crystal	space group	system	experiment	method	remark	result
ordered GeSe₀.₂₅Te₀.₇₅	P2/c, no. 13	-	-	PET-OMat-S (machine-learned potential)	-	formation energy from the elements -0.1 eV per atom
Ta₂NbP₃(101̄0) slab	R32, no. 155	film 6.6 angstroms in thickness	-	r2SCAN	-	E_surf 2.6 J/m2
ordered Sr₀.₅Ca₀.₅Ga	-	thin film exposing the (010) face, roughly 8 angstroms thick, using the ordered phase's crystallographic axes, outermost calcium atoms replaced by barium	-	r2SCAN	-	N(E) within ~0.2 eV of EF 0.772 states/eV per atom
ScNi	Pm3̄m, no. 221	-	formation enthalpy = -89.3 kJ/mol (give or take 0.024, by direct synthesis calorimetry)	r2SCAN	-	formation energy from the elements -0.5 eV per atom
MgGaAlO₄	Cm, no. 8	neutral Mg_Ga center, 28-atom supercell	-	LDA	-	calculated maximum gap around the Fermi energy 3.804 eV; calculated gap between the highest occupied and lowest unoccupied levels 0.000 eV
LiNbO3-type magnesium titanium trioxide	R3c, no. 161	Cd_Ti center, 1 of 8 replaced	undoped MgTiO3 (R-3): band gap = 3.7 eV (298 K)	GW (G0W0@HSE06)	-	calculated maximum gap around the Fermi energy 3.427 eV; calculated gap between the highest occupied and lowest unoccupied levels 2.295 eV
AgCu₂GaS₄	I4̄2m, no. 121	Sn_Ga center, 1 of 4 replaced	-	PBEsol+DMFT	-	highest long-lived on-site d-electron moment in the paramagnetic (PM) phase 0.027 μ_B; max. instantaneous d moment 0.437 μ_B
MnCoS₂	P4̄m2, no. 115	-	-	r2SCAN+D3(BJ)	-	formation energy from the elements -0.5 eV per atom
Ca₃YNi₈	Cm, no. 8	-	-	PBEsol	-	N(E) within ~0.4 eV of EF 0.824 states/eV per atom
ordered In₀.₆Ga₀.₄P	C2, no. 5	Se_P center (site 1 of 3), 1 of 15 replaced	-	MS-PBEl	doubtful: it includes the strain energy of another functional's geometry	substitution energy 0.7 eV
RbCl₂(100) slab	I4/mmm, no. 139	film 11.2 angstroms in thickness	-	TASK	-	CBM depth below vacuum 3.2 eV
Y₃Se₂(101̄1) slab	R3̄c, no. 167	film 14.2 angstroms in thickness	-	PBEsol+SOC	-	N(E) within ~0.2 eV of EF 0.785 states/eV per atom